DFT results

PET-OMat-S (machine-learned potential) gives cubic Mo₃TiN₄ in Pm-3m a lowest Γ-point phonon frequency excluding acoustic modes (imaginary reported as negative) of -376.6 cm⁻¹.
r²SCAN predicts that PbZnSe2 in P-4m2 has an E_f of -0.55 eV atom⁻¹.
PBE+D3(BJ) gives tetragonal ordered Cd₀.₅Zn₀.₅Se in P-4m2 (-1% strain applied along the [001] axis) a cell volume per atom of 25.3 Å^3/atom.
Experiment gives Ti (P63/mmc) at ambient pressure a resistivity of 42 μΩ cm (bulk). r²SCAN predicts that Ti in P6/mmm (at 4 GPa) has a room-temperature resistivity of 52.9 μΩ cm.
As measured, CdS (hexagonal, P63mc) has a band gap of 2.42 eV. TPSS predicts that rock-salt CdS has a calculated band gap E_g of 0.48 eV.
r²SCAN predicts that tetragonal WTa₃ in P4/mmm has a basal-plane ρλ of 5.072 10⁻¹⁶ Ω m² and a ρλ along the c-axis of 6.344 10⁻¹⁶ Ω m².
GGA-PBE predicts that cubic AuGa₂ in Fm-3m has a bulk modulus B_0 of 70 GPa.
Experiment gives BaF2 (Fm-3m) a volume of 19.86 Å³/atom (diffraction). GGA-PBE predicts that fluorite-type BaF₂ has a cell volume per atom of 20.4 Å^3/atom.
As measured, unstrained FeS2 (Pa-3) has a thermal conductivity of 38 W/(m K) (273 K). GGA-PBEsol predicts that marcasite FeS2 in Pnnm (+1.5% uniaxial strain along [001]) has a lowest Γ-point phonon frequency excluding acoustic modes (imaginary reported as negative) of 207.9 cm⁻¹, an isotropic average of the lattice thermal conductivity tensor at room temperature of 62.68 W/(m·K) and an average κ_L at room temperature (isotopically pure) of 68.00 W/(m·K).
r2SCAN+D3(BJ) predicts that AlN has a directionally averaged hole effective mass (harmonic mean) of 0.710 m0.
PET-OMat-S (machine-learned potential) gives rhombohedral Ca₂PI in R-3m an isotropic average of the lattice thermal conductivity tensor at room temperature of 2.333 W/(m·K), a lattice contribution to the thermal conductivity normal to the c axis at room temperature of 2.746 W/(m·K), a c-axis κ_lat at room temperature of 1.505 W/(m·K) and an average κ_L at room temperature (isotopically pure) of 2.343 W/(m·K).
Experiment gives SiC (cubic, F-43m) at ambient pressure a smallest direct gap of 6.0 eV (300 K). GGA-PBEsol predicts that wurtzite SiC (external pressure of 10 GPa) has a calculated direct gap E_g,dir of 3.937 eV.